1. SrCuMnF7 (C2): r2SCAN maximum site-projected spin moment 3.750 μB
2. Ti2AuCu (P4mm): PBE atomic volume 15.8 Å³ per atom
3. Nb2ZrN3 (P2/m), on the lattice of Hf2ZrN3: PBE average DOS within approximately ±0.4 eV of the Fermi level 0.455 states/eV per atom
4. InGaAs2 (P3m1, no. 156), -0.8% (0001) biaxial strain: PBEsol E_strained − E_unstrained 1.346 meV/atom, direction-averaged in-plane stress σ_ip (positive for tension) -1.073 GPa
5. ReMoS2Te2 (P3m1, no. 156), -0.8% (0001) biaxial strain: PBE+D3(BJ) atomic volume 19.7 Å³ per atom
6. indium bismuthide (Pmmn, no. 59), -3% (001) biaxial strain: r2SCAN+D4 DOS at E_F 0.412 states/eV per atom
7. Al4P3Sb (R3m), -1% uniaxial strain along [0001]: GFN1-xTB (tight binding) E_strained − E_unstrained 0.820 meV/atom, uniaxial stress (tension positive) -1.172 GPa
8. W3MoS8 (Pmm2, no. 25): HSE06@PBE calculated smallest valence-to-conduction band gap at the same k-point 1.965 eV; vs experiment: Mo0.25W0.75S2 (alloy, P63/mmc): band gap 2.27 eV (1 layer, 300 K, scanning tunnelling spectroscopy)
9. MgZn2S2Se (P3m1), at 2 GPa: PBEsol calculated smallest valence-to-conduction band gap at the same k-point 1.689 eV
10. W4SSe7 (P3m1, no. 156), -2.4% (0001) biaxial strain: PBE+D3(BJ) perpendicular strain ε_⊥ along the (0001) normal 0.930 %
11. HfZr2NbO8 (Pmm2, no. 25), (001) plane strained biaxially by +2%, remaining dimensions unchanged: PBEsol E_strained − E_unstrained 15.62 meV/atom, direction-averaged in-plane stress σ_ip (positive for tension) 11.57 GPa
12. Sn4S7Se (R3m), -2% uniaxial strain along [0001]: PBE atomic volume 24.6 Å³ per atom